Computed values

Cd5MgSe6 (R3) | DFT-r2SCAN | calculated smallest direct gap: 1.419 eV
BaCa2FGaO4 (I4/mcm) | DFT-HSE06 | calculated smallest direct gap: 6.045 eV
Al4GaNP4 (Imm2), -2% uniaxial strain along [001] | HSE06@PBE | calculated smallest direct gap: 1.447 eV
CdPb6STe6 (R3m), +1% biaxial strain in the (0001) plane, other dimensions held | DFT-PBEsol | calculated smallest direct gap: 0.548 eV
As2CsMg3PZn (Pmm2) | vdW-DF3-opt2 | calculated smallest direct gap: 1.000 eV
In5GaP3Sb3 (Pmm2) | DFT-r2SCAN (remark: doubtful: the gap is so narrow that the bands may be crossed or inverted) | calculated smallest direct gap: 0.050 eV
C10H4N2S2 (P-1), -0.5% biaxial strain in the (010) plane | LMBJ | calculated smallest direct gap: 2.430 eV
SSeTi (I212121), +2% uniaxial strain along [010] | DFT-HSE06 | calculated smallest direct gap: 2.217 eV
K2NaLiPbO4 (Cm) | DFT-HSE06 | calculated smallest direct gap: 2.702 eV
cadmium cyanamide (R-3m), +3.6% shear strain between [11-20] and [0001] | TASK | calculated smallest direct gap: 4.061 eV
sodium antimony disulfide (C2/m), -1.5% biaxial strain in the (001) plane | DFT-PBEsol | calculated smallest direct gap: 0.292 eV; vs experiment: NaSbS2 (alloy, Fm-3m): smallest direct gap 2.0 eV (film, optical absorption)
lead metavanadate (P-31m) | DFT (LDA) | calculated smallest direct gap: 0.661 eV; vs experiment: PbV2O6 (Pnma): band gap 2.6 eV
HgMgTe3Zn (Imm2), +3.6% shear strain between [010] and [001] | DD-r²SCANH | calculated smallest direct gap: 1.533 eV
LaLuO8V2 (I-4m2), -0.8% biaxial strain in the (100) plane | DFT-HSE06 | calculated smallest direct gap: 4.525 eV
As2Sn2Te5 (P-3m1), -0.5% biaxial strain in the (0001) plane | DFT-HSE06 (remark: doubtful) | calculated smallest direct gap: 0.289 eV
Hg3S6Te2Zn5 (P3m1), +0.5% uniaxial strain along [0001] | DFT-HSE06 | calculated smallest direct gap: 0.575 eV | energy relative to the unstrained cell: 0.176 meV/atom | uniaxial stress, positive in tension: 0.464 GPa
GaO3Y (Pm-3m) | WC | calculated smallest direct gap: 3.375 eV
Ag2Cl6KP (R3) | DFT-r2SCAN (remark: doubtful: it relaxed to a cell whose proportions differ from the given one's by over 8%) | calculated smallest direct gap: 2.943 eV
CN4Si2 (Aea2), +1% uniaxial strain along [010], other dimensions held | GFN1-xTB (tight binding) | calculated smallest direct gap: 3.975 eV
Ca2Ti2S3O3 (Fmm2) | GW (G₀W₀@r²SCAN) | calculated smallest direct gap: 1.837 eV
Ag2AsCaPSr (P-3m1), +1.5% biaxial strain in the (0001) plane | DFT-HSE06 | calculated smallest direct gap: 0.512 eV | energy relative to the unstrained cell: 5.242 meV/atom | mean in-plane stress, positive in tension: 2.417 GPa
cubic magnesium silicide | optB88-vdW | calculated smallest direct gap: 1.954 eV; vs experiment: smallest direct gap 2.17 eV
Cu2GeS2Te2Zn (C2), -1.2% biaxial strain in the (001) plane | HSEsol+SOC | calculated smallest direct gap: 0.957 eV
Ac2S2Te (P-3m1) | DFT-PBEsol | calculated smallest direct gap: 2.474 eV
O4Rb3Sb (Imm2) | SCAN0 | calculated smallest direct gap: 5.001 eV
C14H12F4Br2N2 (P21/c) | r²SCAN+D4 | calculated smallest direct gap: 3.763 eV
rutile stannic oxide (P42/mnm), -1.5% biaxial strain in the (100) plane | WC | calculated smallest direct gap: 0.657 eV; vs experiment: unstrained SnO2 (P42/mnm): band gap 3.54 eV
C5H12Cl2N2Pd (P212121), at 4.5 GPa | DFT-HSE06 | calculated smallest direct gap: 3.786 eV
PdSe3Si (C2/m), +2% uniaxial strain along [100] | DFT-HSE06 | calculated smallest direct gap: 2.142 eV
CuPN2 (I-42d) | GW (G₀W₀@HSE06) | calculated smallest direct gap: 3.728 eV
carbon disulphide (P42/mnm) | TASK | calculated smallest direct gap: 3.963 eV
Cu4GeS8SiZn2 (C2) | DFT-HSE06 | calculated smallest direct gap: 2.335 eV